When AlIrLiTa (space group F-43m, cubic) (at p = 8 GPa) is calculated with LDA, the volume is 13.4 Å³/atom.
We ran PET-OMAD-S+D3(BJ) (machine-learned potential) on Hg3K3Rb3SeTe2 (space group Imm2, orthorhombic) and found that its volume is 31.9 Å³/atom.
When Cu3C (space group P6322) is calculated with r2SCAN, the volume is 10.9 Å³/atom.
We ran MACE-MPA-0 (machine-learned potential) on C3SiTiW (space group P3m1, trigonal) and found that its volume is 11.9 Å³/atom.
We ran PBEsol on GaMgS4Sc (space group Imma, orthorhombic) and found that its volume is 19.8 Å³/atom.
When ordered Ga0.5Al0.5BN2 (space group Pm, monoclinic) ((010)-plane biaxial strain: -3%) is calculated with LDA, the volume is 7.7 Å³/atom.
We ran PET-OMAD-S (machine-learned potential) on B2 AgY and found that its volume is 23.0 Å³/atom. Experimentally, it has a volume of 23.52 Å³/atom (diffraction).
When N3Ru5W (space group P3m1, trigonal) is calculated with r2SCAN, the volume is 11.2 Å³/atom.
We ran rVV10 on GST124 (GeSb2Te4) (space group R3m, rhombohedral) ((0001)-plane biaxial strain: -1%) and found that its volume is 32.9 Å³/atom.
We ran PBEsol on LiF (space group P63/mmc) and found that its volume is 9.4 Å³/atom. Experiment gives LiF (Fm-3m) a volume of 8.17 Å³/atom (diffraction).
When AsFS3Se2 (space group P1, triclinic) is calculated with rVV10, the volume is 24.1 Å³/atom.
When Ba2O4Pd (space group Cmmm, orthorhombic) is calculated with r2SCAN, the volume is 19.4 Å³/atom.
We ran HSE06 on BaPb3S5SeSr2 (space group Cm, monoclinic) and found that its volume is 28.6 Å³/atom.
We ran LDA on AlCMo2 (space group R-3m, rhombohedral) and found that its volume is 13.0 Å³/atom.
When Ga3AlNAs3 (space group Pm) is calculated with MACE-MPA-0+D3(BJ) (machine-learned potential), the volume is 19.1 Å³/atom.
We ran PET-OMAD-S (machine-learned potential) on ordered Mg0.5Cd0.5O (space group R3m, rhombohedral) (at p = 4 GPa) and found that its volume is 13.5 Å³/atom.
When AuLaO2 (space group R-3m, rhombohedral) is calculated with optPBE-vdW, the volume is 19.8 Å³/atom.
We ran r2SCAN on CsScSe2 (space group R-3m) and found that its volume is 29.4 Å³/atom.
We ran r2SCAN on Ag3BiSe4 (space group C2/m, monoclinic) and found that its volume is 23.3 Å³/atom.
We ran TM on CuIn2O4 (space group I4/mmm, tetragonal) and found that its volume is 11.6 Å³/atom.
We ran PET-OMat-S (machine-learned potential) on SrZn2GeSi (space group I4mm) and found that its volume is 20.3 Å³/atom.
We ran PBEsol on Ni3Sn-type InTi3 and found that its volume is 17.5 Å³/atom.
We ran HSE06 on BeGe2N4Zn (space group I-4, tetragonal) and found that its volume is 10.2 Å³/atom.
When TiPdGe (space group F-43m) (+0.75% biaxial strain in the (110) plane) is calculated with LDA, the volume is 16.7 Å³/atom. When unstrained TiPdGe (P-62m) is measured, the volume is 15.52 Å³/atom (293 K, diffraction).
We ran TPSS on NiAs-type CuSn and found that its volume is 18.7 Å³/atom. Experiment gives CuSn (P63/mmc) a volume of 19.33 Å³/atom (diffraction).
We ran r²SCAN+D3(BJ) on GeS3Se3Sn2 (space group P3m1, trigonal) and found that its volume is 23.6 Å³/atom.
We ran HSE06 on Cu2NiSn (space group Amm2, orthorhombic) and found that its volume is 13.7 Å³/atom. In experiments on Cu2NiSn (Fm-3m), the volume is 13.26 Å³/atom (diffraction).
We ran r2SCAN on Al2As2InP (space group Imm2, orthorhombic) and found that its volume is 23.7 Å³/atom.
When NOSb (space group Cc, monoclinic) is calculated with PBEsol, the volume is 20.2 Å³/atom.
We ran PBEsol on ordered In0.25Al0.75Sb (space group Pmm2, orthorhombic) (uniaxial [100] strain of +0.8%) and found that its volume is 30.5 Å³/atom.
When Hf2ZnN (space group P63/mmc) (at 6 GPa) is calculated with r2SCAN, the volume is 15.0 Å³/atom.
We ran PBEsol+SOC on KIrS2 (space group R3m) (-1.5% uniaxial strain along [0001]) and found that its volume is 19.6 Å³/atom.